Calculated properties

| Crystal | Space group | Functional | Volume per atom [Å^3/atom] | experimental value |
|---|---|---|---|---|
| Pr6Fe13Pb | I4/mcm | DFT-r2SCAN | 19.9 | volume 19.35 Å³/atom (diffraction) |